Calculated properties

According to DFT-PBEsol, MgHg4Se3Te2 (R3m) (remark: without LO-TO splitting) has a highest phonon wavenumber at q = 0 (without LO–TO splitting) of 246 cm-1.
At the PET-OMat-S (machine-learned potential) level, Ir2CoNi (I-4m2) shows a K_0 of 239 GPa.
At the GW (G0W0@r2SCAN) level, Ag2CdGeTe2Se2 (C2) (+1.5% biaxial strain in the (100) plane) shows a calculated VBM–CBM gap of 0.56 eV.
At the vdW-DF3-opt2 level, Ru2PtNi (Cmmm) shows a mean atomic volume of 13.4 Å3/atom.
At the DFT-PBEsol level, YAlO3 (P3m1) shows a hole effective mass (harmonic mean over directions) of 1.289 m₀, a modulus of rigidity (Hill average) of 36.90 GPa, a VRH-averaged elastic modulus E of 98.52 GPa, a C11 of 265.2 GPa and a C12 of 130.8 GPa.
According to HISS, Ta3Ru4Cu (Pmmm) has a mean density of states in a window of roughly ±0.2 eV centred on E_F of 0.081 states/eV per atom.
According to PET-MAD-S 1.6 (machine-learned potential), Mg4ZnCu3 (P4/mmm) has a C44 of 65.40 GPa, a Poisson's ratio from the Hill-averaged bulk and shear moduli of 0.299, a polycrystalline longitudinal sound velocity of 4.877 km s⁻¹, a transverse sound velocity v_t of the polycrystalline aggregate of 2.609 km s⁻¹ and a Debye temperature derived from elastic moduli of 346.8 K.
According to GAM, CuAsN2 (I-42d) (on the lattice of CuPN2) has a calculated VBM–CBM gap of 0.98 eV.
At the Hartree-Fock level, Ni2SiO4 (Fd-3m) (+1.6% biaxial strain in the (110) plane) shows a mean atomic volume of 9.8 Å3/atom. Experiment gives unstrained Ni2SiO4 (Fd-3m) a volume of 9.30 Å³/atom (296 K, diffraction).
At the DD-PBE0 level, ZnAl2O4 spinel (Fd-3m) shows a calculated direct band gap of 7.131 eV.
According to WC+SOC, Ca2Au (I4/mmm) (remark: doubtful) has a mean density of states in a window of roughly ±0.2 eV centred on E_F of 0.833 states/eV per atom and a mean carrier speed at the Fermi energy of 4.254 10⁵ m/s.
According to r2SCAN+SOC, LaPd2Sn2 (C2/m) has a mean atomic volume of 23.1 Å3/atom.
At the DFT-r2SCAN level, GeSe2 (germanium(IV) selenide) (Fdd2) shows a calculated VBM–CBM gap of 2.01 eV. In the lab, GeSe2 (amorphous) shows an optical gap of 2.1 eV (298 K).
According to r2SCAN+D3(BJ)-ATM, RbCaAt3 (P63/mmc) (on the lattice of CsCaAt3) (remark: without LO-TO splitting) has a highest phonon wavenumber at q = 0 (without LO–TO splitting) of 230 cm-1.
According to PET-OMAD-S+D3(BJ) (machine-learned potential), ScAgTe2 (R3m) has a mean atomic volume of 26.8 Å3/atom.
At the PET-OMAD-S (machine-learned potential) level, CsKSe (P4/nmm) shows a C44 of 6.22 GPa, a Poisson's ratio from the Hill-averaged bulk and shear moduli of 0.313, a polycrystalline longitudinal sound velocity of 2.582 km s⁻¹, a transverse sound velocity v_t of the polycrystalline aggregate of 1.347 km s⁻¹ and a Debye temperature derived from elastic moduli of 133.2 K.